First-principles data

HgF2 (Pnma); PBEsol; compression modulus 70 GPa [experiment: HgF2 (Fm-3m): bulk modulus 94.4 GPa (powder, high-pressure X-ray diffraction)]
PdPtZnTe6 (P312); MACE-MPA-0 (machine-learned potential); elastic stiffness coefficient c44 11.26 GPa; VRH Poisson's ratio 0.355; speed of sound (longitudinal, polycrystalline) 2.934 km/s; S-wave velocity of the polycrystalline material 1.392 km/s; Debye temperature ΘD from the average sound velocity 157.4 K
Rh3Cu2 (R-3m); optB86b-vdW (remark: doubtful: it includes the strain energy of another functional's geometry); heat of formation 0.04 eV atom⁻¹
HfMo2O8 (P-3m1); PET-OMAD-S+D3(BJ) (machine-learned potential); V/N 15.7 Å^3/atom
KIn3I4 (Cmmm); r2SCAN-L; heat of formation -0.92 eV atom⁻¹
La2ScInO6 (P21/c), at 9 GPa; HSE06; conduction-band effective mass 0.59 mₑ
Sr2Ga2Se5 (Ima2); r²SCAN; mh* (harmonic average over directions) 0.589 mₑ
Sc4C2SbAs (P-6m2); PET-MAD-S 1.6 (machine-learned potential); heat of formation -0.95 eV atom⁻¹
C4H3BrN2 (P21/c), at 2 GPa; rVV10 (remark: without LO-TO splitting); highest optical phonon frequency at Γ 3106 1/cm
ScNbZr2Ti4As4 (Amm2); MACE-MPA-0 (machine-learned potential) (remark: without LO-TO splitting); highest optical phonon frequency at Γ 292 1/cm
Ti4VGa3 (I4/mmm); HSE06; heat of formation -0.45 eV atom⁻¹
Nb2Cr3Fe (R-3m); PBEsol+DMFT; largest long-lived d-shell local moment in the paramagnetic state 0.658 Bohr magnetons; maximum instantaneous local moment of a d shell 1.984 Bohr magnetons; effective mass enhancement 1.389
Cd2Zn3SeSTe3 (Cm); r²SCAN; lattice parameter along the a axis 35.21 Å; unit-cell parameter b 4.289 Å; c-axis length 7.420 Å; density 5.436 g/cm³; average nearest-neighbor distance ⟨dNN⟩ 2.568 Å
Rb2Cd2AsBi (P4mm); r²SCAN (remark: doubtful: the gap is so narrow that the bands may be crossed or inverted); calculated bandgap 0.14 eV
AuAlSiSe4 (I-4); HISS; Debye temperature ΘD from the average sound velocity 243.7 K
Bi2TeO6 (Aea2), +1.5% biaxial strain in the (001) plane, other dimensions held; HSE06; calculated bandgap 2.62 eV